DFT results

Crystal  Symmetry  Case  Theory  Remark  Result  experiment
PtSn4  Ccce  -  GGA-PBEsol  -  density of states within about 0.2 eV of the Fermi energy 0.318 states/eV per atom  -
ScIn2GaO6  P-6m2  -  GGA-PBE  doubtful  hole conductivity effective mass (directional harmonic mean) 1.780 m_e  -
orthorhombic BaPd2SbBi  Pmm2, no. 25  (010) surface, 17.1 Å thick film  GGA-PBE  -  average nearest-neighbor distance ⟨dNN⟩ 2.867 Å; separation of the film's two opposite outermost atomic planes 15.21 Å; separation of the closest pair of atoms 2.643 Å  -
InGaAlN3  P3m1  (11-20) surface, 4.9 Å film  PBE+D3  -  ionization potential 5.11 eV  -
monoclinic PdNi3GeSi  P2_1/m, no. 11  -  LDA  -  mean atomic volume 11.6 Å3/atom  -
wurtzite indium antimonide  -  (10-10) surface, 4.0 Å thick film  MACE-MPA-0 (machine-learned potential)  -  surface energy per unit area 0.33 J/m2  -
Ti2CrN3  Immm  (010) surface, 8.3 Å film  r²SCAN  -  magnetic moment 0.42 μ_B/atom  -
rhombohedral Al2NP  R3m, no. 160  -  GGA-PBEsol  -  mean atomic volume 14.9 Å3/atom  -
orthorhombic intermetallic MnCo3  Pmmm, no. 47  -  GGA-PBE  -  formation enthalpy 0.09 eV per atom  -
In3AlN4  Pm  neutral N vacancy (site 1 of 4), 32-atom cell, from the pure elements  PET-OMat-S (machine-learned potential)  -  ΔEf 2.11 eV  -
Bi2S3  R-3m  -  HSE06@PBE  -  theoretical energy gap 1.27 eV  Bi2S3 (orthorhombic, Pnma): band gap 1.3 eV
triclinic Ga6AlInP6As2  P1, no. 1  -  GGA-PBEsol  -  mixing energy relative to Ga3AlP3As and Ga3InP3As in the Cm structure 1.159 meV/atom  -
B1 lithium hydride  -  -  r2SCAN+D4  -  bulk modulus 36 GPa  bulk modulus 32.5 GPa (polycrystal, 298 K, 7Li isotope, adiabatic, ultrasound)
orthorhombic In6P5As  C222, no. 21  germanium substitutional on phosphorus (site 1 of 3), 20% Ge doping  LDA  -  theoretical electronic gap between occupied and empty levels 0.000 eV  -
trigonal bismuth telluroiodide (BiTeI)  P3m1, no. 156  two-dimensional (2D) nanosheet, number of layers: 3  PBEsol+D3(BJ)  doubtful  electron affinity (EA) 4.96 eV  -
HfTiSi4  F222  (110) surface, 4.3 Å film  RPBE  -  theoretical energy gap 0.00 eV  -